BaNiO3-type barium titanium selenide | r²SCAN (remark: doubtful) | density of states within about 0.2 eV of the Fermi level 0.271 states/eV per atom
Ta₂Au (C2/m) | vdW-DF-cx | density of states within about 0.2 eV of the Fermi level 0.821 states/eV per atom
SrMnCdP (P4/nmm), constrained to the SrMnZnP lattice | GGA-PBEsol | density of states within about 0.2 eV of the Fermi level 0.529 states/eV per atom | spin polarisation near the Fermi level -7.72 % | largest spin moment on one atom 1.386 μB
NbAu₂ (P6/mmm) | OFR2 | density of states within about 0.2 eV of the Fermi level 0.320 states/eV per atom | mean Fermi velocity 6.008 10⁵ m/s
V₅RuGe₂ (P4̄m2), -0.8% uniaxial strain parallel to [100] | AM05 | density of states within about 0.2 eV of the Fermi level 0.561 states/eV per atom
ordered Ge₀.₅Si₀.₅C (R3m) | vdW-DF | density of states within about 0.2 eV of the Fermi level 0.166 states/eV per atom
cubic SRO | GGA-PBEsol | density of states within about 0.2 eV of the Fermi level 0.596 states/eV per atom | spin polarisation near the Fermi level 9.69 % | largest spin moment on one atom 0.982 μB; vs measured: SrRuO3 (Pnma): ordered moment 1.4 μB (for Ru, at a low temperature, by neutron diffraction, on a powder)
hafnium nitride (P6₃/mmc), starting from the NiAs-type structure | r²SCAN | density of states within about 0.2 eV of the Fermi level 0.312 states/eV per atom | mean Fermi velocity 5.442 10⁵ m/s | shear modulus (Hill average) 139.2 GPa | Young's modulus (Hill average) 353.8 GPa | elastic constant C11 459.6 GPa | elastic constant C12 110.5 GPa; vs measured: HfN (cubic, Fm-3m): shear modulus 202 GPa; HfN (fcc, Fm-3m): Young's modulus 530 GPa